DFT results

r2SCAN meta-GGA predicts that the (100) surface plane of Al₅ZrSc₂ [I4/mmm] (8.2 Å thick film) has a work function of 3.9 eV.
r2SCAN meta-GGA predicts that the point defect Ge_{Sb} in a sheet of Bi₂Sb₂Ga₂Te₉ (sublattice concentration 1/4) has a work function of 5.0 eV.
DFT (PBEsol) gives the (100) surface plane of GaNiLa₂Si₂ [Imm2] (4.1 Å thick film) a work function of 2.8 eV.
rVV10 predicts that an atomically thin sheet of TiTe₂ [P6₃mc] (1 ML) has a work function of 5.0 eV. Experimentally, TiTe2 (1T-CdI2 type, P-3m1) has a work function of 5.5 eV ((001) face, very-low-energy electron diffraction).
DFT-LDA gives a thin (010)-oriented layer of NiRb₂S₂ (slab thickness of about 11 Å, surface indexed in the ordered cell) a work function of 3.5 eV.
DFT-LDA predicts that the (100) surface plane of AlCr [P4/nmm] (11.9 Å thick film) has a work function of 4.2 eV.
r2SCAN meta-GGA predicts that a thin (0001)-oriented layer of Co₃Ti (~8 Å thick) (remark: doubtful) has a work function of 5.0 eV.
TM predicts that the (001) surface plane of V [Fd-3m] (6.3 Å thick film) has a work function of 3.5 eV. When V (Im-3m) is measured, the work function is 4.44 eV (contact potential).
r2SCAN meta-GGA predicts that the (001) surface plane of Au₄La [I4/mmm] (7.2 Å thick film) has a work function of 3.7 eV.
DFT (PBEsol) predicts that the (100) surface plane of In₃Zn₂ [P4/mbm] (3.6 Å thick film) has a work function of 3.9 eV.
DFT (PBEsol) predicts that the (100) surface plane of AlCuNi₂ [I-4m2] (5.3 Å thick film) has a work function of 4.7 eV.
DFT-LDA predicts that the (10-10) surface plane of IrTiSc [P-62m] (9.4 Å thick film) has a work function of 3.0 eV.
r²SCAN+SOC gives the (100) surface plane of MoWNb [I4mm] (11.1 Å thick film) a work function of 4.1 eV.
r2SCAN meta-GGA gives the (110) surface plane of Pd₂Pt₂Co [I4/mmm] (7.6 Å thick film) a work function of 5.1 eV.
DFT (PBEsol) predicts that the (010) surface of Ti2VSi3 [Amm2] (5.6 Å film) has a work function of 4.6 eV.
DFT-LDA predicts that the (010) surface plane of Pb₃SeTe₂ [C2/c] (6.7 Å thick film) has a work function of 4.6 eV.
DFT-LDA predicts that a thin (110)-oriented layer of AlRhRuNb (~8 Å thick) has a work function of 4.7 eV.
WC gives the (10-11) surface plane of Pt₃Ca₄ [R-3m] (8.3 Å thick film) a work function of 2.4 eV.
HSE06 hybrid DFT predicts that the (100) surface of Sc2Pt2Ga [Immm] (4.2 Å film) has a work function of 3.9 eV.
DFT-LDA predicts that the (11-20) surface plane of GaV₄GeC₂ [P-6m2] (4.4 Å thick film) has a work function of 4.3 eV.
rVV10 gives a sheet of Nb2RhS6 [C2/m] (2 layers) a work function of 6.1 eV.
r2SCAN meta-GGA gives the (110) surface of MgMnAu2 [Fm-3m] (9.0 Å film) a work function of 4.2 eV.
DFT (PBEsol) gives the (110) surface plane of In₄Ag [I4/m] (14.6 Å thick film) (remark: doubtful: the cells may differ in a second way, such as a distortion that only some of them made, so their differences needn't come from the stated change) a work function of 4.1 eV.
optPBE-vdW gives the (010) surface plane of NiPdCa₃ [P2₁/m] (4.2 Å thick film) a work function of 2.9 eV.
GAM predicts that the (100) surface plane of CuScB [Cmcm] (5.1 Å thick film) has a work function of 3.9 eV.
HSE06 hybrid DFT gives a (11-20) film of Zr2InN (about 10 Å thick (on the ordered crystal's own axes), with Ga for the outermost In) a work function of 3.1 eV.
HSE06 hybrid DFT gives the (100) surface of BaPdP [I41md] (10.9 Å film) a work function of 2.9 eV.
AM05 predicts that the (001) surface plane of NiK₂Cl₄ [I4/mmm] (15.0 Å thick film) (remark: doubtful) has a work function of 3.9 eV.
r2SCAN meta-GGA predicts that the (110) surface plane of Pt₃RuY₄ [P4/mmm] (9.7 Å thick film) has a work function of 3.4 eV.
MS-PBEl predicts that the (110) surface plane of Heusler InNi₂Zr (8.8 Å thick film) has a work function of 3.9 eV.
DFT (PBEsol) predicts that the (100) surface plane of InZnZr₂ [I4/mmm] (8.7 Å thick film) has a work function of 3.9 eV.
HSE06 hybrid DFT gives the (110) surface plane of Ni₂PtFe₃ [P4/mmm] (3.6 Å thick film) a work function of 4.4 eV.